Computed values

compound  symmetry  case  functional  remark  volume [Å³/atom]  lab value
SiO2  I-4  -  non-SCC DFTB (tight binding)  doubtful  14.9  SiO2 (P3221): volume 12.55 Å³/atom (diffraction)
MgZnO2  Pmn21  +2% biaxial strain in the (001) plane  GGA-PBE  -  12.5  -
monoclinic Ti3CN2  C2/m  C2/m ordering  GGA-PBE  -  9.8  -
Al  Im-3m  -  revPBE+D3(BJ)  -  15.3  Al (Fm-3m): volume 16.41 Å³/atom (diffraction)